Computed values

When Si2N2O (Cmc21) is measured, the volume is 11.70 Å³/atom (diffraction). SCAN gives Si2N2O (Cmc21) an atomic volume of 11.8 A^3/atom.
MACE-MPA-0 (machine-learned potential) gives Pb₂Si₃C₅ (C2) an atomic volume of 13.6 A^3/atom.